Simulation summary

GGA-PBEsol predicts that a sheet of WCrO6 (on the lattice of WMoO6) (remark: doubtful) has an EA of 8.26 eV.
r²SCAN predicts that URbO₃Cl (P2₁/m) (+1% uniaxial strain parallel to [100]) has a lowest optical-branch frequency at the BZ center (negative for an imaginary mode) of 38.93 cm-1, a mean clamped-ion dielectric constant of 3.311 and a mean long-wavelength refractive index of 1.820.
GGA-PBEsol predicts that NiTlTe (C2/m) (on the lattice of NiTlSe) has a calculated Eg of 0.00 eV.
PET-OMat-S+D3(BJ) (machine-learned potential) predicts that C₂H₄O₂SSe (Pc) (at 4.5 gigapascals) (remark: without LO-TO splitting) has a highest phonon wavenumber at q = 0 (without LO–TO splitting) of 3169 cm-1.
r²SCAN gives ordered AlTa₀.₅Nb₀.₅O₄ (Cm) (biaxial ε∥ = -1%, (100) plane) a longest Nb bond length in the first coordination shell of 2.286 Å and a strain perpendicular to the (100) plane of 0.915 %.
SOGGA gives rock-salt YSe (Fm-3m) (+1.6% uniaxial strain along [001]) an atomic volume of 23.1 Å³/atom. In experiments on unstrained YSe (Fm-3m), the volume is 23.19 Å³/atom (diffraction).
GGA-PBEsol predicts that AuTi₄ (Fmmm) (remark: doubtful: it relaxed to a cell whose proportions differ from the given one's by over 8%) has a ΔHf of -0.19 eV atom⁻¹.
PET-OMAD-S (machine-learned potential) predicts that Sn₂InPd₃ (P6₃/mmc) has an aggregate shear-wave velocity VS of 2.011 km/s and a Debye temperature derived from elastic moduli of 248.1 K.
r2SCAN+D3(BJ) predicts that C₂₄H₁₂Cl₄N₄O₂S₈ (P-1) (at 3 gigapascals) has an electronic density of states near the Fermi level (within about 0.4 eV) of 0.069 states/eV per atom.
HSE gives V₂Bi₃ScO₉ (C2/m) an electronic density of states near the Fermi level (within about 0.4 eV) of 0.152 states/eV per atom, a spin polarisation in the vicinity of the Fermi level of 59.19 % and a maximum local spin moment of 1.065 μ_B.
r²SCAN gives Ru4SiGe (Pmn21) an electronic density of states near the Fermi level (within about 0.4 eV) of 0.784 states/eV per atom.
SG4 gives Ni3Sn4 (C2/m) (remark: doubtful: the average over energy may be far from the value at the Fermi level itself, and can even change the other way) an electronic density of states near the Fermi level (within about 0.2 eV) of 0.410 states/eV per atom.
evGW0@r2SCAN gives zinc fluorotitanate (Fm-3m) (at 4 gigapascals) (remark: doubtful: the step to a band edge, which was taken from another method's bands, may not hold here) a calculated lowest direct bandgap of 10.13 eV.
LDA predicts that TiW₃Se₈ (P-6m2) has an electronic density of states near the Fermi level (within about 0.4 eV) of 0.176 states/eV per atom.
r²SCAN gives Mn₂CaP₂ (I4/mmm) (biaxial ε∥ = -1%, (001) plane) a calculated Eg of 0.00 eV.
r2SCAN+rVV10+SOC gives Ta₃SiC (Cmcm) an electronic density of states near the Fermi level (within about 0.2 eV) of 0.402 states/eV per atom.